## hcp Sc (space group P63/mmc)
LDA results
calculated density: 3.312 g/cm3
mean nearest-neighbour (NN) spacing: 3.114 angstrom
a: 3.231 angstrom
lattice parameter c: 4.986 angstrom
average Sc-site bond length (12 nearest neighbors): 3.172 angstrom
expt.: density = 3 g/cm³ (hcp), a = 3.309, c = 5.273 Å